First-principles data

Crystal, Space group, System, Method, Calculated bandgap energy [eV], experimental value
SrRhGa3, I4mm, "(100) surface, 8.7 Å film", HSE06 hybrid DFT, 0.0, -
(100) CsKS surface, P4/nmm, slab thickness = 12.6 Å, MVS, 2.6, -
ZrSi2-type HfGe2, -, -, HSE06 hybrid DFT, 0.0, "band gap = 0 eV (a metal, no gap)"
Ba4GaO, Pmn21, -, HSE12s, 0.0, -
Fe4PtPd2Ni3, P4mm, "(110) surface, 7.4 Å film", HSE06 hybrid DFT, 0.0, -
Co2Al3Ga, Pn-3m, -, BEEF-vdW, 0.0, -
(001) CoPTe surface, P21/c, slab thickness = 11.5 Å, DFT (PBEsol), 0.0, -
LaRhGa, -, "film with its surfaces parallel to the (10-10) planes, thickness: approx. 12 Å, indexing: ordered cell, substitution: Zr for outermost La", HSE12s, 0.0, -
NiNb2S4Se2, C2/m, "2D slab, number of layers: 1", HSE03, 0.0, -
Ti2Pd, Fmmm, -, r2SCAN+SOC, 0.0, -
ordered HfS1.6Se0.4, C2/m, "2D slab, number of layers: 1", rVV10, 1.1, "bulk HfS1.6Se0.4 (alloy, P-3m1): band gap = 1.73 eV (300 K, optical absorption edge)"
ordered PbS0.25Te0.5Se0.25, C2/m, -, HSE06 hybrid DFT, 1.0, -
(100) CaCo2B2N surface, I4/mmm, slab thickness = 5.1 Å, HSE06 hybrid DFT, 0.0, -
(100) La3FeC3 surface, Cmcm, slab thickness = 8.6 Å, HSE03, 0.0, -
(100) MgLaRhSi2 surface, I-4m2, slab thickness = 4.1 Å, HISS, 0.0, -
Ca3Cu3P2Sb, P-62m, -, HSE06 hybrid DFT, 0.3, -